{"formula": "ZrTiCo2Cu2In2", "sg": "#115", "case": "(110) biaxial strain, ε = -1.6%", "xc": "DFT (r2SCAN)", "density of states N(E) averaged over approximately EF ± 0.2 eV [states/eV per atom]": 0.884, "elastic strain energy [meV atom⁻¹]": 4.044, "average in-plane stress (σxx + σyy)/2 (tensile > 0) [GPa]": -2.553}
{"formula": "Mg2Hg2S2SeTe", "sg": "Cm", "xc": "HISS", "effective mass of electrons [m_e]": 0.17}
{"formula": "BeCdO2", "sg": "#122", "case": "pressurized to 4.5 GPa", "xc": "DFT (PBEsol)", "softest optical mode frequency at q = 0 (negative if unstable) [cm-1]": 119.8, "lattice thermal conductivity (κxx + κyy + κzz)/3 at 300 K [W/m·K]": 9.070, "lattice thermal conductivity perpendicular to the c axis at 300 K [W/m·K]": 9.365, "c-axis phonon thermal conductivity κph at T = 300 K [W/m·K]": 8.480, "κl,avg (300 K, no isotope scattering) [W/m·K]": 9.319}
{"formula": "Pb7Si3C4", "sg": "#160", "xc": "DFT (r2SCAN)", "density of states N(E) averaged over approximately EF ± 0.4 eV [states/eV per atom]": 0.319}
{"formula": "In2Ga3P3As2", "sg": "#160", "xc": "HSE03", "theoretical lowest direct band-gap energy E_dir [eV]": 0.768}
{"formula": "BaIrSiO6", "sg": "#149", "case": "+2% strain along [11-20], no Poisson relaxation", "xc": "DFT (r2SCAN)", "net magnetic moment μ [Bohr magnetons per atom]": 0.32}
{"formula": "HfSn3S6Se2", "sg": "C2/m", "xc": "evGW0@r2SCAN", "theoretical lowest direct band-gap energy E_dir [eV]": 1.399}
{"formula": "CaH4O2BrCl", "sg": "#8", "xc": "hybrid DFT (HSE06)", "formation energy from the elements [eV atom⁻¹]": -1.54}
{"formula": "CdGePSb", "sg": "#24", "xc": "MVS", "hole conductivity effective mass (directional harmonic mean) [m_e]": 0.188}
{"formula": "AgRhS2", "sg": "#166", "xc": "MACE-MPA-0 (machine-learned potential)", "shear modulus (VRH average) [GPa]": 20.34, "isotropic Young's modulus in the Voigt–Reuss–Hill (VRH) scheme [GPa]": 55.21, "elastic stiffness c11 [GPa]": 85.92, "elastic stiffness c12 [GPa]": 31.95, "elastic stiffness c13 [GPa]": 50.53, "elastic stiffness c33 [GPa]": 194.1}
{"formula": "BaPdZn2", "sg": "#166", "xc": "optB88-vdW", "compression modulus [GPa]": 57}
{"formula": "CuAlSeS", "sg": "#9", "xc": "rev-vdW-DF2", "remark": "doubtful: it includes the strain energy of another functional's geometry", "formation energy from the elements [eV atom⁻¹]": -0.78}
{"formula": "Sc2RuGa", "sg": "#123", "case": "pressurized to 1.5 GPa", "xc": "SCAN", "mean atomic volume [A^3/atom]": 17.3}
{"formula": "tetragonal SrC2", "sg": "I4/mmm", "case": "-1.5% biaxial strain in the (001) plane", "xc": "hybrid DFT (HSE06)", "theoretical lowest direct band-gap energy E_dir [eV]": 3.733, "elastic strain energy [meV atom⁻¹]": 3.313, "average in-plane stress (σxx + σyy)/2 (tensile > 0) [GPa]": -1.853}
{"formula": "CsAgBr2", "sg": "P4/nmm", "xc": "DFT (PBEsol)", "static dielectric constant κ": 8.9}
{"formula": "Al2BiSbO8", "sg": "#71", "xc": "hybrid DFT (HSE06)", "theoretical VBM–CBM gap [eV]": 2.30}
{"formula": "hexagonal Co2Ge", "xc": "MS1", "density of states N(E) averaged over approximately EF ± 0.2 eV [states/eV per atom]": 0.753}
{"formula": "MnAsS4", "sg": "#12", "xc": "DFT (LDA)", "remark": "without LO-TO splitting", "ω_max(Γ) [cm-1]": 374}
{"formula": "WMoS4", "sg": "#187", "measured": "WMoS4 (alloy, P63/mmc): smallest direct gap = 1.92 eV (80 K, reflectance)", "xc": "N12-SX", "theoretical lowest direct band-gap energy E_dir [eV]": 1.960}
{"formula": "Ga3Al2P3As2", "sg": "#160", "xc": "r2SCAN+rVV10", "effective mass of electrons [m_e]": 0.35}
{"formula": "Sr2YAgTe4", "sg": "#10", "xc": "DFT (PBEsol)", "compression modulus [GPa]": 45}
{"formula": "Sc2SnTe", "sg": "#160", "xc": "PET-MAD-S 1.6 (machine-learned potential)", "compression modulus [GPa]": 57}
{"formula": "Rh2O3(II)-type Ga2O3", "case": "(100) biaxial strain, ε = +1%", "measured": "unstrained Ga2O3 (C2/m): band gap = 4.85 eV (300 K)", "xc": "DD-r2SCANH", "theoretical VBM–CBM gap [eV]": 5.28}
{"formula": "V6IrNi", "sg": "#200", "xc": "hybrid DFT (HSE06)", "density of states N(E) averaged over approximately EF ± 0.2 eV [states/eV per atom]": 0.699, "shear modulus (VRH average) [GPa]": 118.0, "isotropic Young's modulus in the Voigt–Reuss–Hill (VRH) scheme [GPa]": 305.3, "elastic stiffness c11 [GPa]": 458.9, "elastic stiffness c12 [GPa]": 140.3, "elastic stiffness c44 [GPa]": 96.35}
{"formula": "FeCo2Ge", "sg": "#123", "xc": "DFT (PBEsol)", "density [g/cm3]": 9.029, "average nearest-neighbor distance ⟨dNN⟩ [Å]": 2.452, "mean Fe–neighbor distance (12 nearest neighbors) [Å]": 2.563, "mean Co–neighbor distance (12 nearest neighbors) [Å]": 2.563}
{"formula": "K2TiTeO6", "sg": "#225", "xc": "LDA+U", "shear modulus (VRH average) [GPa]": 126.3, "isotropic Young's modulus in the Voigt–Reuss–Hill (VRH) scheme [GPa]": 307.4, "elastic stiffness c11 [GPa]": 375.2, "elastic stiffness c12 [GPa]": 84.43, "elastic stiffness c44 [GPa]": 114.9}
{"formula": "LaPdAl", "sg": "#187", "case": "lattice fixed to that of LaPdGa", "xc": "hybrid DFT (HSE06)", "theoretical VBM–CBM gap [eV]": 0.00}
{"formula": "A15 V3Ir", "sg": "#223", "xc": "HISS", "density of states N(E) averaged over approximately EF ± 0.2 eV [states/eV per atom]": 0.271}
{"formula": "BaCaIrAgN", "sg": "#74", "xc": "MACE-MPA-0 (machine-learned potential)", "compression modulus [GPa]": 51}
{"formula": "ScMoCr4", "sg": "#216", "xc": "DFT (r2SCAN)", "density of states N(E) averaged over approximately EF ± 0.2 eV [states/eV per atom]": 0.592}
{"formula": "RbLi2BiBr3Cl3", "sg": "P1", "xc": "GW (G₀W₀@r2SCAN)", "theoretical VBM–CBM gap [eV]": 5.74}
{"formula": "TeO3", "sg": "#167", "case": "-3% equibiaxial strain in (0001), other strain components zero", "xc": "PET-MAD-S 1.6+D3(BJ) (machine-learned potential)", "elastic strain energy [meV atom⁻¹]": 16.56, "average in-plane stress (σxx + σyy)/2 (tensile > 0) [GPa]": -8.512}